First-principles data

crystal	space group	theory	volume [Å³ per atom]	observed
MoF6	P-31m, trigonal	LDA	11.5	MoF6 (Pnma): volume = 14.21 Å³/atom (diffraction)